1. TiMoCoAl in Pmmm, No. 47, (010) biaxial strain, ε = +1.5%: PBE lowest zone-center optical phonon frequency (negative if imaginary) 113.3 cm⁻¹
2. GaAlNP in P3m1: PET-OMat-S (machine-learned potential) second-order elastic constant C$_{44}$ 44.90 GPa, VRH Poisson's ratio 0.280, empirically estimated Vickers hardness 7.777 GPa, longitudinal sound velocity v$_l$ (polycrystalline) 6.767 km/s, transverse sound velocity v$_t$ of the polycrystalline aggregate 3.740 km/s, Debye temperature from elastic constants 492.6 K
3. wurtzite GaP in P63mc: PBE theoretical bandgap 1.3 eV [observed: GaP (wurtzite, P63mc): band gap = 2.13 eV (nanostructure, 4 K)]
4. YBaCuMnO$_5$ in P4mm, No. 99: PET-OMat-S (machine-learned potential) lowest zone-center optical phonon frequency (negative if imaginary) 84.88 cm⁻¹
5. HoB2 in P6/mmm, +2% biaxial strain in the (0001) plane, other dimensions held: WC average band velocity magnitude at E$_F$ 0.486 10⁵ m/s, maximum site-projected spin moment 3.774 Bohr magnetons
6. Ba$_3$GeSe$_4$ in Pm$\bar{3}$m, No. 221: PBE (remark: doubtful: it includes the strain energy of another functional's geometry) formation energy -1.5 eV/atom
7. rock-salt LaP in Fm$\bar{3}$m, No. 225, with the lattice vectors of LaSe: PBE+D3 (remark: without LO-TO splitting) top zone-centre optical mode 165 cm⁻¹
8. Au$_2$PbSb$_2$ in Cmcm, No. 63: r2SCAN+SOC theoretical bandgap 0.0 eV
9. CdMnSSe in P3m1, no spin: PBE lattice parameter a 3.939 angstrom, lattice parameter c 6.597 angstrom, crystallographic density D$_x$ 5.214 g/cc, mean distance to the closest neighbouring atom 2.326 angstrom
10. SrRuNO$_2$ in P4/mmm, No. 123: PBE net spin moment 0.1 Bohr magnetons per atom
11. Cd$_8$S$_7$Se in P3m1, No. 156: SevenNet-l3i5 (machine-learned potential) formation energy -0.6 eV/atom
12. LaLuO$_3$ in P3m1, No. 156: SevenNet-l3i5 (machine-learned potential) volume per atom 15 Å³ per atom